Calculated properties

compound; space group; experimental value; theory; remark; result
laurite (RuS₂); -; a = 5.59 Å (pyrite); GGA-PBEsol; -; lattice constant a 5.582 Å
CdI2-type SnSe₂; -; a = 3.81, c = 6.14 Å (single crystal); optB88-vdW; -; "lattice constant a 3.891 Å; lattice constant c 6.136 Å"
klockmannite CuSe; P63/mmc; a = 3.939, c = 17.25 Å (α, klockmannite, sub-cell, X-ray diffraction); optB88-vdW; -; "lattice constant a 4.034 Å; lattice constant c 17.529 Å"
BaEr2CuO5; Pnma; a = 12.12, b = 5.613, c = 7.093 Å (diffraction, on the paper's own axes); r2SCANh; -; "lattice constant a 12.030 Å; lattice constant b 5.604 Å; lattice constant c 7.064 Å"
indium iodide (InI); Cmcm, #63; a = 4.75, b = 12.76, c = 4.91 Å (diffraction, on the paper's own axes); RPBE; it relaxed far from the starting structure; "lattice constant a 5.125 Å; lattice constant b 17.747 Å; lattice constant c 5.157 Å"
CaTaO₂N; Pmc2₁, #26; -; optB88-vdW; -; "lattice constant a 7.820 Å; lattice constant b 5.566 Å; lattice constant c 5.688 Å"
CrB-type ScSi; Cmcm, #63; a = 3.988, b = 9.882, c = 3.659 Å (powder, experimental cell quoted from ICSD 42946, on the paper's own axes); BEEF-vdW; -; "lattice constant a 3.984 Å; lattice constant b 9.879 Å; lattice constant c 3.658 Å"
L21 Co₂TiSn; -; a = 6.066 Å (L2_1 Heusler, 300 K); GGA-PBE; -; lattice constant a 6.090 Å
TiBe12; I4/mmm; a = 7.35 Å (Mn12Th type); vdW-DF3-opt2; -; "lattice constant a 7.298 Å; lattice constant c 4.125 Å"
cubic perovskite BaIrO₃; -; a = 4.101 Å (diffraction); LAK; -; lattice constant a 4.079 Å
magnetite (Fe₃O₄); Fd3̄m, #227; a = 8.394 Å (spinel); PBE+D3; D3 may have made this false; lattice constant a 8.338 Å
PtHg intermetallic; P4/mmm, #123; a = 2.971, c = 3.825 Å (diffraction); HSEsol; -; "lattice constant a 2.970 Å; lattice constant c 3.854 Å"
Ag8SiS6; Pna21; a = 15.024, b = 7.428, c = 10.533 Å (diffraction, on the paper's own axes); PBE0; -; "lattice constant a 15.148 Å; lattice constant b 7.535 Å; lattice constant c 10.645 Å"
fct FePt; -; a = 2.719, c = 3.722 Å (ordered FePt, small tetragonal cell); B3LYP; -; "lattice constant a 2.788 Å; lattice constant c 3.791 Å"
bytízite (Cu₃SbSe₃); -; a = 7.981, b = 10.604, c = 6.834 Å (powder, X-ray diffraction, on the paper's own axes); GGA-PBE; -; "lattice constant a 8.092 Å; lattice constant b 10.658 Å; lattice constant c 6.932 Å"
Pd2ZrSn; Fm-3m; a = 6.561 Å (cubic MnCu2Al-type full Heusler, 300 K, powder XRD); HSEsol; -; lattice constant a 6.524 Å
ZnCo2O4; Fd-3m; a = 8.047 Å (spinel); optB88-vdW; -; lattice constant a 8.130 Å
Ca₂ZnSi₂O₇; P4̄2₁m, #113; a = 7.87, c = 5.01 Å (melilite, 298 K, X-ray diffraction); revPBE; -; "lattice constant a 7.966 Å; lattice constant c 5.115 Å"
rock-salt NaH; -; a = 4.89 Å (rock salt); GGA-PBEsol; -; lattice constant a 4.790 Å
cesium cadmium telluride (Cs₂Cd₃Te₄); Ibam, #72; a = 6.667, b = 13.01, c = 15.39 Å (diffraction, on the paper's own axes); GGA-PBEsol; -; "lattice constant a 6.699 Å; lattice constant b 13.112 Å; lattice constant c 15.293 Å"
monoclinic Cu₂GeS₃; -; a = 6.439, b = 11.316, c = 6.416 Å (powder XRD, on the paper's own axes); HSE; -; "lattice constant a 6.461 Å; lattice constant b 11.328 Å; lattice constant c 6.449 Å; cell angle β 108.50 degrees"
potassium antimonide (KSb); P2₁/c, #14; a = 7.156, b = 6.917, c = 13.355 Å (diffraction, on the paper's own axes); r2SCAN+D4; -; "lattice constant a 7.182 Å; lattice constant b 6.958 Å; lattice constant c 13.400 Å; cell angle β 115.02 degrees"
AlB2-type NbB2; P6/mmm; a = 3.086, c = 3.306 Å (AlB2 type, X-ray diffraction); SCAN; -; "lattice constant a 3.093 Å; lattice constant c 3.333 Å"
FeOCl; Pmmn, #59; a = 3.302, b = 3.78, c = 7.917 Å (diffraction, on the paper's own axes); DFT-LDA; -; "lattice constant a 3.073 Å; lattice constant b 3.634 Å; lattice constant c 7.107 Å"